Calculated properties

Calculations on Cu2ScAl (Fm-3m, no. 225) with RPBE (remark: not checked against measurements) yield an electron-phonon coupling constant λ of 0.312, a transport electron-phonon coupling constant λ_tr of 0.323 and a logarithmic average phonon energy ω_log of 14.3 meV.

Calculations on Heusler MgNi2In with DFT-r2SCAN (remark: not checked against measurements) yield an electron-phonon coupling constant λ of 0.254, a transport electron-phonon coupling constant λ_tr of 0.276 and a logarithmic average phonon energy ω_log of 11.9 meV.

With DFT-r2SCAN, we obtain for LuRh3B2 (P6/mmm) (remark: not checked against measurements) an electron-phonon coupling constant λ of 0.883, a transport electron-phonon coupling constant λ_tr (along a) of 0.765, a transport electron-phonon coupling constant λ_tr (along c) of 1.10 and a logarithmic average phonon energy ω_log of 11.1 meV.

With RPBE, we obtain for VIr3 (Pm-3m) (remark: not checked against measurements) an electron-phonon coupling constant λ of 0.293, a transport electron-phonon coupling constant λ_tr of 0.315 and a logarithmic average phonon energy ω_log of 17.8 meV.

Calculations on A15 Mo3Si (Pm-3n, no. 223) with RPBE (remark: not checked against measurements) yield an electron-phonon coupling constant λ of 0.428, a transport electron-phonon coupling constant λ_tr of 0.410 and a logarithmic average phonon energy ω_log of 23.7 meV.

Calculations on Pt7Cu (Fm-3m, no. 225) with DFT-r2SCAN (remark: not checked against measurements) yield an electron-phonon coupling constant λ of 0.467, a transport electron-phonon coupling constant λ_tr of 0.474 and a logarithmic average phonon energy ω_log of 11.3 meV.

With RPBE, we obtain for Ni5Al3 (Cmmm, no. 65) (with lattice parameters ordered a < b) (remark: not checked against measurements) an electron-phonon coupling constant λ of 0.192, a transport electron-phonon coupling constant λ_tr (along a) of 0.218, a transport electron-phonon coupling constant λ_tr (along b) of 0.215, a transport electron-phonon coupling constant λ_tr (along c) of 0.198 and a logarithmic average phonon energy ω_log of 19.6 meV.

With DFT-PBEsol, we obtain for C49 TiSi2 (remark: not checked against measurements) an electron-phonon coupling constant λ of 0.189, a transport electron-phonon coupling constant λ_tr (along a) of 0.182, a transport electron-phonon coupling constant λ_tr (along b) of 0.189, a transport electron-phonon coupling constant λ_tr (along c) of 0.184 and a logarithmic average phonon energy ω_log of 32.1 meV.

With RPBE, we obtain for hcp Pb (P6_3/mmc, no. 194) (remark: not checked against measurements; the phonons aren't converged; the lattice has imaginary phonons at 295 K in one or more functionals) an electron-phonon coupling constant λ of 1.60, a transport electron-phonon coupling constant λ_tr (along a) of 1.40, a transport electron-phonon coupling constant λ_tr (along c) of 1.38 and a logarithmic average phonon energy ω_log of 4.33 meV. In the lab, Pb (Fm-3m) shows an electron–phonon coupling constant of 1.55 (inversion of superconducting tunnelling spectra).

Calculations on anti-rutile Ti2N with DFT-r2SCAN (remark: not checked against measurements) yield an electron-phonon coupling constant λ of 0.363, a transport electron-phonon coupling constant λ_tr (along a) of 0.391, a transport electron-phonon coupling constant λ_tr (along c) of 0.371 and a logarithmic average phonon energy ω_log of 33.5 meV.

Calculations on CrB-type YSi (Cmcm) with RPBE (remark: not checked against measurements) yield an electron-phonon coupling constant λ of 0.255, a transport electron-phonon coupling constant λ_tr (along a) of 0.281, a transport electron-phonon coupling constant λ_tr (along b) of 0.266, a transport electron-phonon coupling constant λ_tr (along c) of 0.315 and a logarithmic average phonon energy ω_log of 21.6 meV.

Calculations on MgCu4In (F-43m) with RPBE (remark: not checked against measurements) yield an electron-phonon coupling constant λ of 0.399, a transport electron-phonon coupling constant λ_tr of 0.393 and a logarithmic average phonon energy ω_log of 12.1 meV.

Calculations on Re2C (P6_3/mmc, no. 194) with DFT-r2SCAN (remark: not checked against measurements) yield an electron-phonon coupling constant λ of 0.260, a transport electron-phonon coupling constant λ_tr (along a) of 0.294, a transport electron-phonon coupling constant λ_tr (along c) of 0.298 and a logarithmic average phonon energy ω_log of 30.8 meV.

Calculations on L12 ScIr3 with DFT-PBEsol (remark: not checked against measurements) yield an electron-phonon coupling constant λ of 0.815, a transport electron-phonon coupling constant λ_tr of 0.809 and a logarithmic average phonon energy ω_log of 14.5 meV.

With RPBE, we obtain for MoPt2-type VNi2 (remark: not checked against measurements) an electron-phonon coupling constant λ of 0.397, a transport electron-phonon coupling constant λ_tr (along a) of 0.511, a transport electron-phonon coupling constant λ_tr (along b) of 0.384, a transport electron-phonon coupling constant λ_tr (along c) of 0.445 and a logarithmic average phonon energy ω_log of 20.8 meV.

With DFT-r2SCAN, we obtain for Ti5Si3 (P6_3/mcm, no. 193) (remark: not checked against measurements) an electron-phonon coupling constant λ of 0.253, a transport electron-phonon coupling constant λ_tr (along a) of 0.277, a transport electron-phonon coupling constant λ_tr (along c) of 0.268 and a logarithmic average phonon energy ω_log of 24.2 meV.

Calculations on fluorite-type CoSi2 with RPBE (remark: not checked against measurements) yield an electron-phonon coupling constant λ of 0.412, a transport electron-phonon coupling constant λ_tr of 0.395 and a logarithmic average phonon energy ω_log of 24.6 meV.

With DFT-r2SCAN, we obtain for beta-MoB (Cmcm) (remark: not checked against measurements) an electron-phonon coupling constant λ of 0.579, a transport electron-phonon coupling constant λ_tr (along a) of 0.612, a transport electron-phonon coupling constant λ_tr (along b) of 0.572, a transport electron-phonon coupling constant λ_tr (along c) of 0.627 and a logarithmic average phonon energy ω_log of 30.1 meV.

With RPBE, we obtain for TaPd2 (Immm, no. 71) (remark: not checked against measurements) an electron-phonon coupling constant λ of 0.461, a transport electron-phonon coupling constant λ_tr (along a) of 0.558, a transport electron-phonon coupling constant λ_tr (along b) of 0.399, a transport electron-phonon coupling constant λ_tr (along c) of 0.394 and a logarithmic average phonon energy ω_log of 11.2 meV.

With DFT-PBEsol, we obtain for LaPd (Cmcm, no. 63) (remark: not checked against measurements) an electron-phonon coupling constant λ of 0.405, a transport electron-phonon coupling constant λ_tr (along a) of 0.406, a transport electron-phonon coupling constant λ_tr (along b) of 0.393, a transport electron-phonon coupling constant λ_tr (along c) of 0.393 and a logarithmic average phonon energy ω_log of 8.28 meV.

Calculations on L21 AgAuZn2 with r2SCAN with spin–orbit coupling (remark: not checked against measurements) yield an electron-phonon coupling constant λ of 0.472, a transport electron-phonon coupling constant λ_tr of 0.511 and a logarithmic average phonon energy ω_log of 7.82 meV.

Calculations on HfRuP (P-62m) with DFT-PBEsol (remark: not checked against measurements; the phonons aren't converged; the lattice has imaginary phonons at 295 K in one or more functionals) yield an electron-phonon coupling constant λ of 1.48, a transport electron-phonon coupling constant λ_tr (along a) of 1.63, a transport electron-phonon coupling constant λ_tr (along c) of 1.43 and a logarithmic average phonon energy ω_log of 12.7 meV.

Calculations on B2 PdIn with RPBE (remark: not checked against measurements) yield an electron-phonon coupling constant λ of 0.787, a transport electron-phonon coupling constant λ_tr of 0.888 and a logarithmic average phonon energy ω_log of 7.15 meV.

Calculations on Li2PtIn (F-43m, no. 216) with DFT-r2SCAN (remark: not checked against measurements) yield an electron-phonon coupling constant λ of 0.410, a transport electron-phonon coupling constant λ_tr of 0.412 and a logarithmic average phonon energy ω_log of 10.2 meV.